r2SCAN+U run on Fe₄B₆O₁₃ (Cc) finished: mean atomic volume = 11 Å^3/atom
HSE06 run on LiSm₃SnS₇ (P6₃) finished: mean atomic volume = 22 Å^3/atom
r2SCAN+rVV10 run on AcBi₂ (C2/m) finished: mean atomic volume = 35 Å^3/atom
r2SCAN+rVV10 run on ScIn₅O₈ (R-3m) finished: mean atomic volume = 14 Å^3/atom
r2SCAN run on CdIr₂Te₄ (Fd-3m) finished: mean atomic volume = 27 Å^3/atom
r2SCAN run on MgInAlO₄ (P2/m) finished: mean atomic volume = 11 Å^3/atom
r2SCAN run on BaNb₇O₉ (P4/mmm) finished: mean atomic volume = 13 Å^3/atom [observed: volume = 12.86 Å³/atom (diffraction)]
r2SCAN run on CsHf₄Zr₆As₈Te₄ (P2/m) finished: mean atomic volume = 25 Å^3/atom
r2SCAN run on Cu₃Sn₂Si₃P₆ (I-43m) finished: mean atomic volume = 18 Å^3/atom
r2SCAN run on LuZrCdTl₅ (P4mm) finished: mean atomic volume = 26 Å^3/atom
r2SCANh run on CdInGeSb₃ (P2₁) finished: mean atomic volume = 34 Å^3/atom
optB86b-vdW run on Ra₂N (R-3m) finished: mean atomic volume = 37 Å^3/atom
r2SCAN run on HfTa₈Pt₈AuAl₉ (P31m) finished: mean atomic volume = 19 Å^3/atom
r2SCAN run on BS (I4/m) finished: mean atomic volume = 14 Å^3/atom
r2SCAN+rVV10 run on KNaSb2Se2S2 (P1) finished: mean atomic volume = 29 Å^3/atom
HSE06 run on InAl₄P₅ (I-4) finished: mean atomic volume = 21 Å^3/atom
HSE06 run on LiSr₃Y₃Sn₅O₁₈ (P2₁/m) finished: mean atomic volume = 12 Å^3/atom
r2SCAN+rVV10 run on Tl₃InTe₄ (I-42m) finished: mean atomic volume = 33 Å^3/atom
r2SCANh run on CdInGaGeN₄ (Pc) finished: mean atomic volume = 13 Å^3/atom
optB86b-vdW run on Po₂Te (P-3m1) finished: mean atomic volume = 35 Å^3/atom
r2SCAN run on B22P4S3 (R-3m) finished: mean atomic volume = 10 Å^3/atom
r2SCAN run on Ca₂MgMoH₆ (Fm-3m) finished: mean atomic volume = 11 Å^3/atom
r2SCAN run on Li₂CuVS₄ (P222) finished: mean atomic volume = 23 Å^3/atom
r2SCAN+rVV10 run on Hg₂PoTe (I-42d) finished: mean atomic volume = 36 Å^3/atom
r2SCAN+rVV10 run on InSn4Sb5 (R3m) finished: mean atomic volume = 29 Å^3/atom
r2SCAN+rVV10 run on LiZr₂Rh₂AgSn₂ (R3m) finished: mean atomic volume = 17 Å^3/atom
r2SCAN run on Sc8O7N (R-3m) finished: mean atomic volume = 11 Å^3/atom
r2SCAN run on KMgP₇ (P3₁) finished: mean atomic volume = 29 Å^3/atom
r2SCAN+rVV10 run on Na3AgGeTe4 (P-43n) finished: mean atomic volume = 30 Å^3/atom
LDA run on LaSn3 (Cmcm) finished: mean atomic volume = 28 Å^3/atom [observed: LaSn3 (Pm-3m): volume = 27.34 Å³/atom (diffraction)]
r2SCAN run on VMo₄GeB₂ (I4/mcm) finished: mean atomic volume = 12 Å^3/atom
PBEsol run on Zr₃B₃N (Cmcm) finished: mean atomic volume = 12 Å^3/atom